{"formula": "C2Ga2HfMo3", "sg": "P3m1", "xc": "r2SCAN+SOC", "mean atomic volume [Å3/atom]": 13.9}
{"formula": "CdCuMgSe4Zn", "sg": "I-4", "xc": "HSE", "mean atomic volume [Å3/atom]": 24.7}
{"formula": "OS3Si2", "sg": "C2", "case": "+3% biaxial strain in the (010) plane", "xc": "GGA-PBEsol", "mean atomic volume [Å3/atom]": 21.1}
{"formula": "O4TaW", "sg": "P-421m", "xc": "r²SCAN", "mean atomic volume [Å3/atom]": 11.5}
{"formula": "delafossite CuO2Sc", "sg": "R-3m", "case": "-3.6% uniaxial strain along [0001]", "xc": "vdW-DF-cx", "mean atomic volume [Å3/atom]": 12.6, "experiment": "unstrained CuO2Sc (R-3m): volume = 12.75 Å³/atom (diffraction)"}
{"formula": "Mg2SeTe", "sg": "P3m1", "xc": "DFT-LDA", "mean atomic volume [Å3/atom]": 28.6}
{"formula": "MgS2TeZn2", "sg": "Imm2", "case": "-2.4% uniaxial strain along [100]", "xc": "r²SCAN", "mean atomic volume [Å3/atom]": 23.3}
{"formula": "Al2As3Ga2Sb", "sg": "Cmm2", "case": "+3% uniaxial strain along [010]", "xc": "HSE", "mean atomic volume [Å3/atom]": 24.8}